Simulation summary

Cu<sub>2</sub>HgSnS<sub>4</sub> (copper mercury tin sulfide) in I-42m (-1% uniaxial strain along [110]) was studied in r2SCAN meta-GGA, where its a equals 5.559 angstrom, its c-axis length equals 11.01 angstrom, its density ρ equals 5.612 g cm⁻³, its average nearest-neighbour interatomic distance equals 2.354 angstrom, its minimum first-shell coordination distance d<sub>min</sub> of Cu equals 2.303 angstrom and its distance from Cu to its farthest first-shell neighbor equals 2.305 angstrom. Experiment gives unstrained Cu2HgSnS4 (tetragonal, I-42m) a density of 5.66 g/cm³ (from X-ray cell). Experiment gives unstrained Cu2HgSnS4 (I-42m) a = 5.57 Å.

Within TPSS, Zr<sub>4</sub>N (zirconium nitride) in Cmmm is found to have a cell volume per atom of 19.4 Å^3/atom.

HfAuAgLi<sub>2</sub>S<sub>4</sub> in I222 was studied in GGA-PBEsol, where its speed of sound (shear waves, polycrystal) equals 1.776 km s⁻¹ and its Debye temperature from elastic wave velocities equals 213.1 K.

Within DFT-LDA, PbCs<sub>2</sub>Cl<sub>2</sub>At<sub>2</sub> in I4/mmm (+1% uniaxial strain along [110]) is found to have a strain energy of 0.337 meV per atom and a uniaxial stress (tension positive) of 0.257 GPa.